compound	symmetry	system	functional	remark	result	experiment
ordered Mg₀.₂Zn₀.₈S₀.₈Se₀.₂	R3m	+1% biaxial strain in the (0001) plane	DFT-PBEsol	-	lowest q = 0 optical phonon frequency ν_opt (minus sign if imaginary) 41.52 cm^-1; mean clamped-ion dielectric constant 5.894; mean long-wavelength refractive index 2.428; ne − no -0.042	-
ordered NbGa₀.₅Al₁.₅	R-3m	at 6 GPa	DFT-r2SCAN	-	lowest q = 0 optical phonon frequency ν_opt (minus sign if imaginary) 112.2 cm^-1	-
AgCuCdSnTe4	I-4	on the lattice of AgCuZnSnTe4	DFT-PBEsol	-	lowest q = 0 optical phonon frequency ν_opt (minus sign if imaginary) 23.73 cm^-1	-
SrPb₂SnO	P4/mmm	-	MACE-MPA-0 (machine-learned potential)	-	lowest q = 0 optical phonon frequency ν_opt (minus sign if imaginary) -129.2 cm^-1	-
CsLiZn2P2	P-3m1	-	DFT-PBEsol	-	lowest q = 0 optical phonon frequency ν_opt (minus sign if imaginary) 58.98 cm^-1	-
trigonal elemental selenium	P3₁21	-2% biaxial strain in the (10-10) plane	r2SCAN+D3(BJ)	-	lowest q = 0 optical phonon frequency ν_opt (minus sign if imaginary) 108.8 cm^-1; isotropic average of the lattice thermal conductivity tensor at 300 K 1.805 W/(m·K); in-plane (⊥ c) lattice thermal conductivity at 300 K 0.819 W/(m·K); c-axis component of the lattice thermal conductivity tensor at 300 K 3.776 W/(m·K); directionally averaged lattice thermal conductivity at 300 K without isotope scattering 1.833 W/(m·K)	unstrained Se (gray, P3121): thermal conductivity 1.31 W/(m K) (in the basal plane, 300 K), thermal conductivity 4.52 W/(m K) (along c, 300 K); unstrained Se (hexagonal, P3121): thermal conductivity 0.02 W/(cm K) (300 K)
KScC2O6	R-3	-	SevenNet-0 (machine-learned potential)	-	lowest q = 0 optical phonon frequency ν_opt (minus sign if imaginary) 88.68 cm^-1	-
YHBrI	P6₃mc	-	rev-vdW-DF2	-	lowest q = 0 optical phonon frequency ν_opt (minus sign if imaginary) 19.02 cm^-1	-
Hg3NCl3	Pm	-	SOGGA	doubtful	lowest q = 0 optical phonon frequency ν_opt (minus sign if imaginary) 16.19 cm^-1	-
Mg₂BN₂Br	C2/c	at 4 GPa	DFT-PBEsol	-	lowest q = 0 optical phonon frequency ν_opt (minus sign if imaginary) 63.38 cm^-1; mean clamped-ion dielectric constant 3.934; mean long-wavelength refractive index 1.983	-
AgGaSn	Fmmm	-	PET-OMat-S (machine-learned potential)	-	lowest q = 0 optical phonon frequency ν_opt (minus sign if imaginary) 24.72 cm^-1	-
antiperovskite Sr₃SnO	Pm-3m	-	PET-OMAD-S (machine-learned potential)	-	lowest q = 0 optical phonon frequency ν_opt (minus sign if imaginary) 84.13 cm^-1	-
InAsS	P2₁/m	+0.8% uniaxial strain along [100]	BEEF-vdW	-	lowest q = 0 optical phonon frequency ν_opt (minus sign if imaginary) 43.61 cm^-1	-
HfTi₄VN₆	P4/mmm	-	DFT-PBEsol	-	lowest q = 0 optical phonon frequency ν_opt (minus sign if imaginary) 104.7 cm^-1	-
Sn3NbGa2N2	P3m1	-	DFT-PBEsol	-	lowest q = 0 optical phonon frequency ν_opt (minus sign if imaginary) -46.28 cm^-1	-
Zn₃GeN	Pm-3m	-	DFT-r2SCAN	-	lowest q = 0 optical phonon frequency ν_opt (minus sign if imaginary) -77.32 cm^-1	-
CaLaNi₂Si₄	Amm2	at 4 GPa	DFT-r2SCAN	-	lowest q = 0 optical phonon frequency ν_opt (minus sign if imaginary) 120.6 cm^-1	-
Pb3MgSnS5	R3m	-	DFT-r2SCAN	-	lowest q = 0 optical phonon frequency ν_opt (minus sign if imaginary) 30.96 cm^-1	-
RbBiO2	C2/c	-	DFT-r2SCAN	-	lowest q = 0 optical phonon frequency ν_opt (minus sign if imaginary) 59.06 cm^-1	-
ScAgZnAl	F-43m	+1% biaxial strain in the (001) plane	DFT-HSE06	-	lowest q = 0 optical phonon frequency ν_opt (minus sign if imaginary) 119.0 cm^-1	-
Cr₃N₂	R-3m	-	DFT-HSE06	-	lowest q = 0 optical phonon frequency ν_opt (minus sign if imaginary) 152.9 cm^-1	-
YMnPb	P63/mmc	on the lattice of ScMnPb	DFT-HSE06	doubtful	lowest q = 0 optical phonon frequency ν_opt (minus sign if imaginary) 59.97 cm^-1	-
AgCOBr	Pmn21	-	HSE06+D3	-	lowest q = 0 optical phonon frequency ν_opt (minus sign if imaginary) 32.68 cm^-1	-
Pd3Cu2Ge	Cmmm	-2% uniaxial strain along [010]	DFT-HSE06	-	lowest q = 0 optical phonon frequency ν_opt (minus sign if imaginary) 88.27 cm^-1	-
CdBe₇S₅Se₃	P3m1	-	DFT-r2SCAN	-	lowest q = 0 optical phonon frequency ν_opt (minus sign if imaginary) 38.57 cm^-1; mean clamped-ion dielectric constant 5.317; mean long-wavelength refractive index 2.306; ne − no 0.050	-
RbCrF₆	R-3	-3.6% biaxial strain in the (0001) plane, other dimensions held	DFT-r2SCAN	-	lowest q = 0 optical phonon frequency ν_opt (minus sign if imaginary) -475.9 cm^-1	-
InAl3Ga3P4Sb3	Cm	-1.5% biaxial strain in the (001) plane	DFT-HSE06	-	lowest q = 0 optical phonon frequency ν_opt (minus sign if imaginary) 40.60 cm^-1	-
BaIrCl₆	R-3m	-	SevenNet-0 (machine-learned potential)	-	lowest q = 0 optical phonon frequency ν_opt (minus sign if imaginary) 27.60 cm^-1	-
HgGaAlS3Se	P1	-	DFT-r2SCAN	-	lowest q = 0 optical phonon frequency ν_opt (minus sign if imaginary) 50.57 cm^-1; mean clamped-ion dielectric constant 6.021; mean long-wavelength refractive index 2.454	-
CsLiZnO₂	P3m1	-	PET-OMAD-S (machine-learned potential)	-	lowest q = 0 optical phonon frequency ν_opt (minus sign if imaginary) 62.08 cm^-1; isotropic average of the lattice thermal conductivity tensor at 300 K 2.902 W/(m·K); in-plane (⊥ c) lattice thermal conductivity at 300 K 3.504 W/(m·K); c-axis component of the lattice thermal conductivity tensor at 300 K 1.698 W/(m·K); directionally averaged lattice thermal conductivity at 300 K without isotope scattering 2.915 W/(m·K)	-
2H-carborundum	-	-	DFT-PBEsol	-	lowest q = 0 optical phonon frequency ν_opt (minus sign if imaginary) 253.4 cm^-1; mean clamped-ion dielectric constant 7.128; mean long-wavelength refractive index 2.670; ne − no 0.070	electronic permittivity 6.84 (2H, along c), refractive index 2.6686 (2H, at 500 nm); SiC (6-layer polytype, P63mc): size of the birefringence 0.043 (at 589 nm, Thibault's sodium-light value)
Ti₅In	P-62m	+1% biaxial strain in the (0001) plane	DFT-r2SCAN	-	lowest q = 0 optical phonon frequency ν_opt (minus sign if imaginary) 122.1 cm^-1	-